Calculated properties

We ran HSE12s on MgPt4PdSb (P4/mmm, tetragonal) and found that its computed energy band gap is 0.00 eV.

We ran DFT-HSE06 on Y3LuC3 (Cc, monoclinic) and found that its computed energy band gap is 1.13 eV.

We ran DFT-PBEsol on Na2PbZn2S4 (C2/m, monoclinic) and found that its hole effective mass mh* harmonically averaged over directions is 0.636 m0.

We ran SCAN on B2 RuGa (Pm-3m) (-1.5% biaxial strain in the (001) plane) and found that its computed energy band gap is 0.00 eV.

We ran DFT-r2SCAN on MoN (Pnma, orthorhombic) and found that its average volume per atom is 10.1 Å3/atom. When MoN (P63mc) is measured, the volume is 10.01 Å³/atom (diffraction).

When TiRuNi3Al3 (Amm2, orthorhombic) is calculated with DFT-PBEsol, the mean density of states in a window of roughly ±0.2 eV centred on EF is 0.623 states/eV per atom.

We ran PBEsol+DMFT on alpha-MoB2 (-0.5% uniaxial strain along [1-100]) and found that its maximum PM-phase persistent d-shell moment is 0.154 μB, its largest equal-time local magnetic moment of any d shell is 1.744 μB and its m*/m_band is 1.136.

When SrSc4Ga5 (P4/mmm) is calculated with DFT-r2SCAN (remark: doubtful), the mean density of states in a window of roughly ±0.2 eV centred on EF is 0.465 states/eV per atom.